[r2SCAN] tetragonal bismuth oxytelluride (No. 139): energy of formation = -0.98 eV per atom
[PBE] tetragonal Ag2Zn (No. 139), Li-for-Zn substitution, 1/9 substitution: lattice constant a = 2.948 Å, lattice constant c = 11.54 Å, mean distance from the doped site to its 12 nearest neighbours = 2.826 Å, change in volume per atom = -0.199 %
[r2SCAN] rock-salt NbC (Fm-3m), (001) surface, 9.0 Å film: surface energy = 1.53 J/m² [experiment: NbC (Fm-3m): mean surface energy 2.35 J/m²]
[rev-vdW-DF2] rhombohedral ordered Ge0.2Si0.8 (No. 160), neutral Si-site vacancy (site 3 of 8), supercell size: 30 atoms, chemical potential limit: Ge-rich (remark: doubtful: it includes the strain energy of another functional's geometry): defect formation energy = 2.40 eV
[PBE] rhombohedral PbSiGe2 (No. 160), (11-20) slab, slab thickness = 10.6 Å: density of states within about 0.2 eV of the Fermi level = 0.335 states/eV per atom
[rev-vdW-DF2] monoclinic SnGeSSe3 (No. 6), two-dimensional (2D) nanosheet, 1-layer: energy of formation = -0.17 eV per atom
[r2SCAN+D3(BJ)-ATM] hexagonal HfAl (No. 187): volume = 19.2 Å³ per atom
[SevenNet-l3i5 (machine-learned potential)] tetragonal ordered Cd0.2Hg0.8Te (No. 119), (100) slab, slab thickness = 9.4 Å: surface energy = 0.09 J/m²
[MACE-MPA-0 (machine-learned potential)] NaCl-type lanthanum arsenide, (001) slab, slab thickness = 12.2 Å: surface energy = 0.57 J/m²
[PBEsol] C1b NiMnSb, (110) slab, slab thickness = 6.3 Å (remark: doubtful: it includes the strain energy of another functional's geometry): surface energy = 1.61 J/m²
[r2SCAN+rVV10] SnMoSSe3 (Cm), sheet, 2 layers (remark: doubtful): density of states within about 0.2 eV of the Fermi level = 0.351 states/eV per atom
[r2SCAN+D3(BJ)] rhombohedral magnesium germanium nitride (No. 160), (11-20) slab, slab thickness = 6.4 Å: electron affinity = 3.90 eV
[PBE] delta1-molybdenum mononitride, (11-20) slab, slab thickness = 8.6 Å: mean distance to the nearest neighbour = 2.123 Å, distance between the film's outermost nuclei = 7.058 Å, shortest distance between two atoms = 2.081 Å
[PET-MAD-S 1.6 (machine-learned potential)] α-quartz SiO2 (P3121), (0001) surface, 9.1 Å film: surface energy = 2.53 J/m² [experiment: SiO2 (quartz, P3121): mean surface energy 0.78 J/m² (powder)]
[HSE03] GaNbS2Se2 (Pm): theoretical band gap = 0.37 eV
[PBEsol] PbZrS3 (Pnma), (010) surface, 3.7 Å film: electron affinity = 4.07 eV
[PBE] MnP-type NiSi (Pnma): lattice constant a = 5.199 Å, lattice constant b = 3.347 Å, lattice constant c = 5.635 Å, density = 5.878 g/cm³, mean distance to the nearest neighbour = 2.290 Å, shortest distance between two atoms = 2.290 Å [experiment: a = 5.175, b = 3.332, c = 5.609 Å (diffraction, on the paper's own axes), density 5.86 g/cm³ (B31 (MnP type))]
[LDA] NbSi3C4 (P3m1), Ga substituting for Nb, 1 in 4 (remark: doubtful: it includes the strain energy of another functional's geometry): substitution energy = 0.07 eV
[LDA] niobium nitride, film, in (11-20) orientation,, ca. 9 Å thick, outermost niobium exchanged for tantalum: work function = 4.73 eV
[LDA] monoclinic Hg2ZnTe3 (No. 8), Cd-for-Zn substitution, 1/5 substitution: theoretical gap between filled and empty levels = 0.000 eV
[PBE] tetragonal Ga3AsN2 (No. 119): density of states within about 0.4 eV of the Fermi level = 0.084 states/eV per atom
[PBEsol] trigonal CrMn3Te4 (No. 164) (remark: not the ground state; doubtful): net moment = 1.79 μB per atom
[SevenNet-0 (machine-learned potential)] monoclinic K2La2SiC3O12 (No. 6): energy of formation = -2.27 eV per atom
[PBEsol+U] rhombohedral Na3CuO2 (No. 167): volume = 14.5 Å³ per atom
[r2SCAN] L12 PtAu3 (No. 221), neutral Au antisite on the Pt site, 32-atom supercell: mean outward shift of the defect site's first shell of neighbours = 0.016 Å, largest shift of a host atom = 0.016 Å
[PET-OMat-S (machine-learned potential)] monoclinic ordered Ge0.3125Si0.6875 (No. 6), neutral Ge interstitial, supercell size: 32 atoms, chemical potential limit: Si-rich: defect formation energy = 3.54 eV
[PBEsol] trigonal Nb2CN (No. 164), neutral N-site vacancy (site 2 of 2), 48-atom supercell: mean outward shift of the defect site's first shell of neighbours = 0.004 Å, largest shift of a host atom = 0.062 Å
[r2SCAN] alpha-lithium aluminate, (11-20) slab, slab thickness = 5.7 Å (remark: doubtful: it includes the strain energy of another functional's geometry): surface energy = 2.17 J/m²
[PBE] wurtzite beryllium oxide (No. 186), (10-10) slab, slab thickness = 9.3 Å: electron affinity = 0.35 eV [experiment: BeO (P63mc): electron affinity 1.5 eV]
[rev-vdW-DF2] orthorhombic HfMo2Si6 (No. 21), (001) slab, slab thickness = 19.5 Å: work function = 4.43 eV
[PBEsol] L10 CoPt (P4/mmm), (110) surface, 7.5 Å film: mean distance to the nearest neighbour = 2.539 Å, distance between the film's outermost nuclei = 5.613 Å, shortest distance between two atoms = 2.521 Å
[HSE06+D3(BJ)] trigonal ordered In0.25Ga0.75Se (No. 156): theoretical widest gap near the Fermi level = 1.433 eV, theoretical gap between filled and empty levels = 1.433 eV